{"compound": "W2Mo2Se7Te", "space_group": "Pm, monoclinic", "system": "biaxially strained by +1% in the (001) plane", "method": "PBE0@PBE", "calculated Eg [eV]": 1.79}
{"compound": "PbMg2Se3", "space_group": "P-3m1, trigonal", "method": "SCAN", "remark": "doubtful: it includes the strain energy of another functional's geometry", "E_form [eV atom⁻¹]": -1.10}
{"compound": "PbFe2O4", "space_group": "Ama2, orthorhombic", "method": "MS2", "remark": "not the ground state", "largest local magnetic moment (spin contribution) [Bohr magnetons]": 3.988}
{"compound": "KCrOF3", "space_group": "Pbam, orthorhombic", "method": "PBE+U", "largest local magnetic moment (spin contribution) [Bohr magnetons]": 2.170}
{"compound": "BaSrZr2O6", "space_group": "Amm2, orthorhombic", "system": "under biaxial strain of +3.6% in the (001) plane, other dimensions fixed", "method": "rigid-ion Morse (force field)", "remark": "doubtful", "elastic strain energy [meV/atom]": 44.65, "average in-plane normal stress (+ tensile, − compressive) [GPa]": 12.39}
{"compound": "Mo2S3Se", "space_group": "Cm, monoclinic", "method": "LDA", "remark": "doubtful: it includes the strain energy of another functional's geometry", "E_form [eV atom⁻¹]": -1.00}
{"compound": "Y2ScGaN4", "space_group": "R3m, rhombohedral", "method": "PBEsol", "E_form [eV atom⁻¹]": -1.39}
{"compound": "Nb3CoNi4Si4", "space_group": "Pm", "method": "PET-OMat-S (machine-learned potential)", "E_form [eV atom⁻¹]": -0.61}
{"compound": "Mg2CdZnO4", "space_group": "Cm, monoclinic", "method": "HSEsol", "calculated Eg [eV]": 2.77}
{"compound": "LaYO3", "space_group": "P3m1, trigonal", "system": "biaxially strained by +4.5% in the (10-10) plane", "method": "r2SCAN", "unit-cell edge length c [Å]": 6.261, "density ρ [g/cc]": 5.867, "nearest-neighbor distance averaged over all atoms [Å]": 2.299, "shortest bond length from Y to its first coordination sphere [Å]": 2.240, "first-shell Y bond distance (max.) [Å]": 2.263, "perpendicular strain ε⊥ along the (10-10) normal [%]": -4.477}
{"compound": "spinel ZnMn2O4", "system": "+2.4% axial strain in the [001] direction", "method": "LDA", "remark": "not the ground state", "largest local magnetic moment (spin contribution) [Bohr magnetons]": 3.367}
{"compound": "smithsonite (ZnCO3)", "space_group": "R-3c, rhombohedral", "system": "biaxially strained by -0.8% in the (0001) plane", "method": "r2SCAN", "conduction-band effective mass [m_e]": 0.69}
{"compound": "K2NbBiO6", "space_group": "Fm-3m, cubic", "method": "PBE", "calculated Eg [eV]": 0.19}
{"compound": "V3Sb7", "space_group": "Im-3m, cubic", "method": "LDA", "electronic DOS in a window of about ±0.4 eV centered on the Fermi energy [states/eV per atom]": 0.912}
{"compound": "CdTe5", "space_group": "Pmna, orthorhombic", "system": "+1% [010] uniaxial strain, lateral dimensions fixed", "method": "PBE+D3(BJ)", "nearest-neighbor distance averaged over all atoms [Å]": 3.018, "shortest bond length from Cd to its first coordination sphere [Å]": 3.085, "first-shell Cd bond distance (max.) [Å]": 3.089}
{"compound": "Li2NbTaO6", "space_group": "R3, rhombohedral", "method": "LDA", "E_form [eV atom⁻¹]": -2.94}
{"compound": "GeTeSe4", "space_group": "Cmmm, orthorhombic", "system": "at a pressure of 6 GPa", "method": "rSCAN", "remark": "doubtful: the cells may differ in a second way, such as a distortion that only some of them made, so their differences needn't come from the stated change", "electronic DOS in a window of about ±0.2 eV centered on the Fermi energy [states/eV per atom]": 0.363}
{"compound": "ε-FeSi", "system": "-1.5% axial strain in the [111] direction", "method": "HSEsol", "remark": "doubtful: the step to a band edge, which was taken from another method's bands, may not hold here", "calculated Eg [eV]": 1.31, "observed": "unstrained FeSi (B20 (ε), P213): band gap 0.05 eV"}
{"compound": "L11 PtCu", "space_group": "R-3m, rhombohedral", "method": "PBEsol", "average Fermi velocity [10⁵ m/s]": 7.515}
{"compound": "MgGeO2", "space_group": "Amm2, orthorhombic", "system": "at a pressure of 5 GPa", "method": "PBEsol", "unit-cell edge length a [Å]": 2.967, "cell length b [Å]": 3.063, "unit-cell edge length c [Å]": 9.650, "density ρ [g/cc]": 4.883, "nearest-neighbor distance averaged over all atoms [Å]": 1.972, "shortest bond length from Ge to its first coordination sphere [Å]": 1.938}
{"compound": "La2ScLuO6", "space_group": "P3m1, trigonal", "method": "vdW-DF2", "calculated Eg [eV]": 3.36}
{"compound": "HfTiN2", "space_group": "Pmmn", "system": "-1% biaxial strain in the (001) plane", "method": "PBE", "lowest ω_opt(Γ) (< 0 if imaginary) [cm-1]": 123.1}
{"compound": "TaHfPt2Te8", "space_group": "P2/m, monoclinic", "method": "PET-MAD-S 1.6 (machine-learned potential)", "remark": "doubtful: it relaxed to a cell whose proportions differ from the given one's by over 8%", "incompressibility [GPa]": 30}
{"compound": "BiRuO3", "space_group": "R3c, rhombohedral", "method": "PET-OMat-S (machine-learned potential)", "incompressibility [GPa]": 144}
{"compound": "Li5TaO5", "space_group": "C2/m, monoclinic", "system": "-0.75% axial strain in the [100] direction", "method": "vdW-DF-cx", "elastic strain energy [meV/atom]": 0.268, "stress along the uniaxial loading direction (positive for tension) [GPa]": -1.137}
{"compound": "SnHgTiTe4", "space_group": "R3m", "method": "r2SCAN", "calculated Eg [eV]": 0.00}
{"compound": "Ag3AsSe3", "space_group": "R3c, rhombohedral", "method": "SevenNet-l3i5+D3(BJ) (machine-learned potential)", "volume [Å³ per atom]": 21.9, "observed": "volume 23.06 Å³/atom (diffraction)"}
{"compound": "GaAlO3", "space_group": "R32, rhombohedral", "system": "under biaxial strain of +1.5% in the (0001) plane, other dimensions fixed", "method": "PBEsol", "nearest-neighbor distance averaged over all atoms [Å]": 1.918, "shortest bond length from Al to its first coordination sphere [Å]": 1.894, "first-shell Al bond distance (max.) [Å]": 2.000}
{"compound": "wurtzite AlN", "system": "biaxially strained by +3% in the (0001) plane", "method": "r2SCAN", "lowest ω_opt(Γ) (< 0 if imaginary) [cm-1]": 259.0, "average high-frequency dielectric constant": 4.280, "observed": "unstrained AlN (P63mc): electronic permittivity 4.6"}
{"compound": "Ba2TiZrO6", "space_group": "P4/mmm, tetragonal", "system": "-2% axial strain in the [100] direction", "method": "PBEsol", "elastic strain energy [meV/atom]": 4.775, "stress along the uniaxial loading direction (positive for tension) [GPa]": -5.450}
{"compound": "TiMoSe3Te", "space_group": "P3m1, trigonal", "system": "using the WMoSe3Te cell parameters", "method": "PBE", "electronic DOS in a window of about ±0.2 eV centered on the Fermi energy [states/eV per atom]": 0.342}
{"compound": "MgZnO2", "space_group": "Cm, monoclinic", "system": "biaxially strained by +1.5% in the (001) plane", "method": "rigid-ion Morse (force field)", "volume [Å³ per atom]": 12.0}